Computed values

r2SCAN run on PdRb2Se2 (Immm, orthorhombic) finished: mean atomic volume = 29.6 Å³ per atom
r2SCAN+rVV10 run on Sc4Si3GeO14 (Pm) finished: mean atomic volume = 11.3 Å³ per atom
rSCAN run on PdAl2 (Fm-3m) finished: mean atomic volume = 17.1 Å³ per atom
r2SCAN run on InBiBa2S5 (Cmc21, orthorhombic) finished: mean atomic volume = 27.8 Å³ per atom [lab value: volume 27.36 Å³/atom (293 K, diffraction)]
r2SCAN+SOC run on Cu3Sr (R-3m, rhombohedral) finished: mean atomic volume = 19.8 Å³ per atom
r2SCAN+rVV10 run on PbSnIn2 (I-4m2, tetragonal), -2% uniaxial strain along [010] finished: mean atomic volume = 27.3 Å³ per atom
r2SCAN run on TiZrBa2O6 (Fm-3m, cubic) finished: mean atomic volume = 13.7 Å³ per atom
r2SCAN run on W3Hf2 (R-3m, rhombohedral) finished: mean atomic volume = 17.6 Å³ per atom
r2SCAN run on GaHg2AgS4 (I-42m, tetragonal), -1% biaxial strain in the (001) plane finished: mean atomic volume = 23.6 Å³ per atom
r2SCAN+D3(BJ) run on ZrHfS3Te (P3m1, trigonal) finished: mean atomic volume = 24.5 Å³ per atom
r2SCAN run on Hf2SiGe3N8 (C2/m, monoclinic) finished: mean atomic volume = 10.9 Å³ per atom
mBEEF run on CuK4CsO2Se (P4/mmm, tetragonal), -0.75% uniaxial strain along [001] finished: mean atomic volume = 29.9 Å³ per atom
LDA run on Sn2ZrS2Se4 (P3m1, trigonal), -2.4% uniaxial strain along [0001] finished: mean atomic volume = 22.8 Å³ per atom
HSE06 run on Pt5Rh (Cmmm, orthorhombic) finished: mean atomic volume = 14.9 Å³ per atom
PBEsol run on chalcopyrite zinc germanium arsenide, +2.4% biaxial strain in the (001) plane finished: mean atomic volume = 22.9 Å³ per atom [lab value: unstrained ZnGeAs2 (I-42d): volume 22.40 Å³/atom (diffraction)]
HSEsol run on GaZn2SrGe (Fmm2, orthorhombic) finished: mean atomic volume = 19.7 Å³ per atom
r2SCAN run on gallium nitride (GaN) (R3m, rhombohedral), at 5 GPa finished: mean atomic volume = 11.1 Å³ per atom [lab value: GaN (P63mc) at ambient pressure: volume 11.52 Å³/atom (diffraction)]
PBEsol run on AlNaCs2Br6 (Fm-3m, cubic) finished: mean atomic volume = 31.5 Å³ per atom
CAM-B3LYP run on HgCu2GeSSe3 (Cm, monoclinic) finished: mean atomic volume = 22.9 Å³ per atom
r2SCAN+SOC run on ZnCd3Se3Te (Pm, monoclinic) finished: mean atomic volume = 28.7 Å³ per atom
PBEsol run on AuRbClF2 (C2/m, monoclinic) finished: mean atomic volume = 24.3 Å³ per atom
BEEF-vdW run on Ga2NP (R3m) finished: mean atomic volume = 16.3 Å³ per atom
HSE06+D3 run on bromosilane (SiH3Br) (Cmc21, orthorhombic) finished: mean atomic volume = 18.4 Å³ per atom
r2SCAN+D3(BJ)-ATM run on 9R-zinc sulfide finished: mean atomic volume = 19.4 Å³ per atom [lab value: ZnS (4-layer polytype, P63mc): volume 19.81 Å³/atom (diffraction)]
r2SCAN run on NiRhSr (Imma, orthorhombic) finished: mean atomic volume = 17.7 Å³ per atom
HSE12s run on AlIn3N2Sb2 (Pm, monoclinic) finished: mean atomic volume = 20.6 Å³ per atom
LDA run on ordered Ge0.125Si0.875 (P3m1, trigonal), -1.5% biaxial strain in the (10-10) plane finished: mean atomic volume = 19.6 Å³ per atom
PBEsol run on Pb2SnF8 (C2/m) finished: mean atomic volume = 16.6 Å³ per atom
r2SCAN run on B6P2AsSb3 (P3m1, trigonal), -1.6% biaxial strain in the (10-10) plane finished: mean atomic volume = 14.8 Å³ per atom
LDA run on YZnMg (P-62m, hexagonal) finished: mean atomic volume = 22.1 Å³ per atom
HSE06 run on rock-salt zirconium carbide finished: mean atomic volume = 12.9 Å³ per atom [lab value: volume 12.98 Å³/atom (298 K, diffraction)]
r2SCAN+rVV10 run on PtSrBa (I4mm, tetragonal) finished: mean atomic volume = 35.7 Å³ per atom